At the GGA-PBE level, CdZn3O4 in Pm (+1.5% biaxial strain in the (001) plane) shows a lattice constant a of 5.534 Å, a lattice constant b of 3.406 Å, a lattice constant c of 5.792 Å, a density of 5.667 g/cm³, a mean distance to the nearest neighbour of 2.030 Å and a shortest distance from Cd to its first shell of neighbours of 2.188 Å. According to GGA-PBE, lithium niobite (LiNbO2) in #156 has an energy of formation of -2.2 eV per atom. At the MACE-MPA-0+D3(BJ) (machine-learned potential) level, ordered CuGa0.5Al0.5O2 in #164 (under biaxial strain of -3% in the (0001) plane) shows a volume of 10 Å³ per atom. According to PET-OMat-S (machine-learned potential), TiTaRuCu in P4mm (remark: without LO-TO splitting) has a top optical phonon of 279 cm⁻¹. At the PET-OMAD-S+D3(BJ) (machine-learned potential) level, ordered Mg0.5Zn0.5O in #156 (under biaxial strain of -2% in the (10-10) plane) shows an energy relative to the unstrained cell of 4.488 meV/atom and a mean in-plane stress, positive in tension of -3.059 GPa. In experiments on AlP (F-43m), the band gap is 2.45 eV (300 K, indirect absorption edge). According to GW (G0W0 from PBE), zinc blende aluminum monophosphide in #216 has a theoretical band gap of 2.3 eV. According to PET-MAD-S 1.6+D3(BJ) (machine-learned potential), Na2SrSnO4 (sodium strontium tin oxide) in #187 (+1.6% uniaxial strain parallel to [0001]) has an energy relative to the unstrained cell of 1.881 meV/atom and a uniaxial stress, positive in tension of 2.263 GPa. At the PBE+D3(BJ) level, NbSSe in #187 (under biaxial strain of -1.5% in the (0001) plane) shows an energy relative to the unstrained cell of 6.191 meV/atom and a mean in-plane stress, positive in tension of -3.224 GPa. According to GGA-PBEsol, Cu2InAlO4 in C2/m (-0.8% uniaxial strain along [010]) has a theoretical smallest direct gap of 1.270 eV. According to MACE-MPA-0 (machine-learned potential), Mo2WN3 in Cmc21 has a shear modulus (Hill average) of 218.9 GPa, a Young's modulus (Hill average) of 561.6 GPa, a Poisson's ratio (Hill average) of 0.283, a longitudinal speed of sound in a polycrystal of 7.882 km/s, a transverse speed of sound in a polycrystal of 4.336 km/s and an elastic Debye temperature of 669.4 K. At the GGA-PBEsol level, Pb2NbZrO6 (lead niobium zirconium oxide) in #123 shows a lowest optical phonon at the zone centre (negative if imaginary) of -84.41 cm⁻¹. At the GGA-PBEsol level, Cd3Zn3STe5 in #8 (biaxially strained by -1.5% in the (001) plane, cell otherwise fixed) shows a mean electron mass of 0.09 electron masses. According to mBJ, ordered Sc0.5In0.375Ga0.125N in #6 has a mean electron mass of 0.47 electron masses. According to GW (G0W0 from PBE), Al2PAs in R3m (+0.5% biaxial strain in the (0001) plane) has a theoretical band gap of 2.1 eV. According to GGA-PBE, ordered Zr0.5Ti0.5 in #221 (at 10 GPa) has a density of states within about 0.2 eV of the Fermi level of 1.834 states/eV per atom and a mean Fermi velocity of 3.475 10⁵ m/s. According to GGA-PBEsol, intermetallic HfMoPt8 in #2 has a volume of 15 Å³ per atom.